Calculated properties

Q: What does N12-SX give for ordered Hf0.4Zr0.6Se2 [C2/m]?
A: The calculated band gap is 1.08 eV.

Task: estimate the vdW-DF-cx result for titanium(IV) telluride (TiTe2) [P63mc].
Answer: calculated band gap 0.00 eV
When TiTe2 (P-3m1) is measured, the band gap is 0 eV (metallic, no gap).

Q: What does BEEF-vdW give for a (001) slab of Ag4Zn2Ga5 [C2/m] (12.6 Å thick layer)?
A: The calculated band gap is 0.00 eV.

Q: What does WC give for a (100) slab of ordered Na0.8Li0.2I [Immm] (8.9 Å thick layer)?
A: The calculated band gap is 3.57 eV.

Task: estimate the DFT-r2SCAN result for Ru2Ag3Cu3 [C2/m].
Answer: calculated band gap 0.00 eV

Q: What does HSE06+D3(BJ) give for BiSb3Se4Cl4 [Cm]?
A: The calculated band gap is 1.59 eV.

Task: estimate the DFT-PBEsol result for a (110) slab of ordered Mg0.2Zn0.8Rh [P4/mmm] (6.4 Å thick layer).
Answer: calculated band gap 0.00 eV

Q: What does DFT-HSE06 give for Mg5Rh6Sn [Cmmm]?
A: The calculated band gap is 0.00 eV.

Task: estimate the TPSS result for ordered CdAl1.5In0.5O4 [R-3m].
Answer: calculated band gap 2.06 eV

Task: estimate the DFT-HSE06 result for a (0001) slab of NiSnSb [R-3m] (7.0 Å thick layer).
Answer: calculated band gap 0.00 eV

Task: estimate the BLYP result for ordered BaZn0.25Cd0.75OS [Cm].
Answer: calculated band gap 2.15 eV

Task: estimate the DFT-HSE06 result for a (001) slab of ordered Sr0.8Ca0.2O [I4/m] (7.6 Å thick layer).
Answer: calculated band gap 3.56 eV

Task: estimate the rMS-RPBEl result for a (10-10) slab of YAlSi [P-62m] (6.0 Å thick layer).
Answer: calculated band gap 0.00 eV

Q: What does HSE12s give for alpha-VIr [Cmmm]?
A: The calculated band gap is 0.00 eV.

Q: What does DFT-HSE06 give for AuAlSe2 [I-42d]?
A: The calculated band gap is 1.21 eV.

Task: estimate the DFT-r2SCAN result for a (010) slab of Sc3CoAg2 [Cmmm] (13.7 Å thick layer).
Answer: calculated band gap 0.00 eV

Q: What does DFT-r2SCAN give for the (110) surface of HgSnBi2 [Fm-3m] (13.5 Å film)?
A: The calculated band gap is 0.00 eV.

Task: estimate the r2SCAN+D3(BJ)-ATM result for a (110) slab of WRu2Zn [P4/mmm] (8.6 Å thick layer).
Answer: calculated band gap 0.00 eV

Q: What does DFT-PBEsol give for a (100) slab of Sc4SiSe3 [I4/mmm] (10.8 Å thick layer)?
A: The calculated band gap is 0.00 eV.

Q: What does HSE03 give for a (010) slab of ScCoTiSi2 [C2/m] (3.9 Å thick layer)?
A: The calculated band gap is 0.00 eV.

Task: estimate the DFT-HSE06 result for Ba2IrO3 [Immm].
Answer: calculated band gap 0.00 eV

Task: estimate the PBEsol+DMFT result for Rb3Mn2Br7 [I4/mmm] (remark: not the ground state).
Answer: calculated band gap 3.56 eV

Task: estimate the DFT-HSE06 result for a (100) slab of Ti2Co [I4/mmm] (11.8 Å thick layer).
Answer: calculated band gap 0.00 eV
Measurements on bulk Ti2Co (Fd-3m) find a band gap of 0 eV (a metal, no gap).

Q: What does DFT-PBEsol give for Zr4CoNi3Ge4 [I-42m]?
A: The calculated band gap is 0.00 eV.